Computed values

| formula | symmetry | system | method | remark | result | expt. |
|---|---|---|---|---|---|---|
| MoSeTe | - | sheet, two layers, turned 180°, Se over Mo | PBE+D3(BJ) | - | lattice constant a 3.389 Å; mean distance to the nearest neighbour 2.599 Å; height between the outermost atoms 10.11 Å; spacing of the two layers' centres 6.614 Å | - |
| InGaNAs | Pc | 2 + 2 superlattice | LDA | - | formation energy -0.15 eV per atom | - |
| palladium bromide PdBr2 | C2/c | - | rev-vdW-DF2 | - | lattice constant a 12.76 Å; lattice constant b 3.981 Å; lattice constant c 6.578 Å; density 5.400 g/cm³; mean distance to the nearest neighbour 2.462 Å; β of the conventional cell 101.4 ° | b = 3.96 Å (X-ray diffraction, on the paper's own axes); PdBr2 (monoclinic, P21/c): density 5.173 g/cm³ (289 K) |
| ScYInGaN4 | R3m | 1 + 1 superlattice | PBEsol | - | formation energy -0.91 eV per atom | - |
| molybdenum telluride MoTe2 | - | 2D slab, two layers, turned 180°, Te over a hollow | r²SCAN | - | theoretical band gap 1.14 eV | - |
| YOCl | P4/nmm | - | SevenNet-0 (machine-learned potential) | - | volume 17.4 Å³ per atom | volume 16.75 Å³/atom (diffraction) |
| cadmium indium aluminum sulfide CdInAlS4 | - | 2D slab, two layers, parallel, S over a deeper S | HSE06@PBE | doubtful | electron affinity 3.90 eV | - |
| InS | - | sheet, two layers, turned 180°, S over S | PBE+D3(BJ) | - | theoretical smallest direct gap 1.627 eV | - |